Calculated properties

Q: What does DFT-PBEsol give for YSc₂N₃ (Immm, orthorhombic)?
A: The lowest optical-branch frequency at the BZ center (negative for an imaginary mode) is 161.4 1/cm.

Q: What does DFT-PBE give for LiAgF₂ (Pmn2₁, orthorhombic)?
A: The effective mass of electrons is 0.73 mₑ.

Q: What does TPSS give for a sheet of ordered In₀.₅Ga₀.₅Se (remark: doubtful)?
A: The electron affinity χ is 4.26 eV.

Task: estimate the MACE-MPA-0+D3(BJ) (machine-learned potential) result for AuBr (P42/ncm) (-4.5% uniaxial strain along [100]) (remark: without LO-TO splitting).
Answer: ω_max(Γ) 244 1/cm

Q: What does DFT-PBE give for KO3Cl (R3m) (on the lattice of KO3Br)?
A: The computed smallest direct gap is 5.268 eV.
In experiments on unstrained KO3Cl (P21/m), the band gap is 8.0 eV (reflection and photoemission yield spectra).

Q: What does PBE+U give for LiMnNbO₄ (P4₃22, tetragonal)?
A: The total magnetic moment per atom is 0.00 μB per atom.

Task: estimate the rev-vdW-DF2 result for Ga₃B₃N₄P₂ (P3m1, trigonal) (at a pressure of 3 GPa).
Answer: relative volume change -5.823 %

Q: What does DFT-PBEsol give for a sheet of copper(II) fluoride (CuF₂) (same cell size and shape as AgF₂)?
A: The computed band gap is 0.00 eV.

Q: What does DFT (r2SCAN) give for ordered CdSn₃S₀.₅Se₂.₅Te (Pm, monoclinic) (same cell size and shape as Sn₆Ge₂SSe₅Te₂)?
A: The effective mass of electrons is 0.34 mₑ.

Q: What does DFT-PBE give for alpha-PbO2-type magnesium fluoride (remark: without LO-TO splitting)?
A: The ω_max(Γ) is 502 1/cm.
When MgF2 (P42/mnm) is measured, the highest zone-centre phonon is 515 cm⁻¹ (polarized Raman scattering at room temperature).

Q: What does DFT-PBEsol give for TiSiC₂ (P3m1, trigonal) (-1.5% equibiaxial strain in (112̄0))?
A: The a is 3.167 Å, the lattice constant c is 20.73 Å, the volumetric mass density is 3.640 g/cc, the mean nearest-neighbour distance is 1.915 Å, the shortest center-to-vertex distance in the Ti coordination polyhedron is 1.957 Å and the longest Ti bond length in the first coordination shell is 2.065 Å.

Task: estimate the DFT (r2SCAN) result for InSbSe₃ (R3m, rhombohedral) (same cell size and shape as BiSbSe₃).
Answer: average DOS within approximately ±0.2 eV of the Fermi level 0.394 states/eV per atom

Q: What does DFT-PBEsol give for Y₃TiN₄ (Pm3̄m, cubic) (remark: doubtful: it includes the strain energy of another functional's geometry)?
A: The E_form is -1.98 eV per atom.

Q: What does rev-vdW-DF2 give for B2NAs (P-6m2) (on the lattice of B2NP)?
A: The mean nearest-neighbour distance is 1.688 Å and the average nearest-neighbor distance at the 3-coordinate As site is 1.688 Å.

Task: estimate the DFT-PBE result for PbHfO3 (P4mm).
Answer: E_form -2.55 eV per atom

Task: estimate the DFT-PBEsol result for HfZrCN (P4/mmm, tetragonal) (remark: without LO-TO splitting).
Answer: ω_max(Γ) 552 1/cm

Task: estimate the DFT-PBEsol result for Sc₂Y₂AlN₅ (R3m, rhombohedral) (remark: doubtful: the gap is so narrow that the bands may be crossed or inverted).
Answer: computed smallest direct gap 1.000 eV

Task: estimate the DFT (LDA) result for TaMoS₂Se₂ (P6̄m2, hexagonal).
Answer: computed band gap 0.00 eV

Q: What does DFT (LDA) give for ordered TiPtS₀.₅Se₃.₅ (P3m1, trigonal)?
A: The average DOS within approximately ±0.4 eV of the Fermi level is 0.322 states/eV per atom.

Q: What does DFT-PBEsol give for ordered Sn₀.₂Si₀.₈C (R3m, rhombohedral)?
A: The average volume per atom is 11.4 Å³ per atom.

Q: What does MACE-MPA-0 (machine-learned potential) give for ordered PdNiGe₀.₅Si₁.₅ (Pm, monoclinic) (+1.5% equibiaxial strain in (001))?
A: The average volume per atom is 14.0 Å³ per atom.

Task: estimate the r²SCAN+SOC result for Sr3NBi (Pm-3m).
Answer: VRH shear modulus G 39.73 GPa, VRH Young's modulus 93.13 GPa, second-order elastic constant C11 101.4 GPa, second-order elastic constant C12 20.27 GPa and second-order elastic constant C44 39.18 GPa

Task: estimate the DFT-PBE result for gallium phosphide (GaP) (+2.4% equibiaxial strain in (001)).
Answer: average volume per atom 21.4 Å³ per atom
Experiment gives unstrained GaP (F-43m) a volume of 20.24 Å³/atom (diffraction).

Task: estimate the PBE+D3 result for ordered AlAs₀.₅Sb₀.₅ (Pmm2, orthorhombic).
Answer: effective mass of electrons 0.16 mₑ

Task: estimate the MACE-MPA-0 (machine-learned potential) result for Cu₂ReMoO₆ (R3̄, rhombohedral).
Answer: bulk modulus B_0 166 GPa

Task: estimate the DFT-PBE result for RbMnTe2 (I-4m2).
Answer: total magnetic moment per atom 1.00 μB per atom

Task: estimate the DFT-PBEsol result for scandium oxyorthosilicate (Sc₂SiO₅) (Cmc2₁, orthorhombic) (remark: doubtful).
Answer: m_h* (harmonic average over directions) 3.266 mₑ

Q: What does SevenNet-l3i5 (machine-learned potential) give for PbMgSSe (P4/mmm)?
A: The lowest optical-branch frequency at the BZ center (negative for an imaginary mode) is -125.2 1/cm.

Task: estimate the DFT-PBE result for SrLaAlO4 (I4mm).
Answer: average volume per atom 13.0 Å³ per atom

Task: estimate the DFT-PBEsol result for ordered Mg₀.₇₅Zn₀.₂₅O (P4/mmm, tetragonal).
Answer: volumetric mass density 4.445 g/cc, mean nearest-neighbour distance 2.102 Å, a 2.991 Å, lattice constant c 8.447 Å and shortest distance between zinc and a neighbouring atom 2.115 Å

Task: estimate the DFT (LDA) result for MnTiO₄ (Cmmm, orthorhombic) (+2.4% equibiaxial strain in (100)) (remark: doubtful: the gap is so narrow that the bands may be inverted).
Answer: m_h* (harmonic average over directions) 1.309 mₑ

Task: estimate the DFT (r2SCAN) result for In2PAs (P-4m2).
Answer: average volume per atom 27.1 Å³ per atom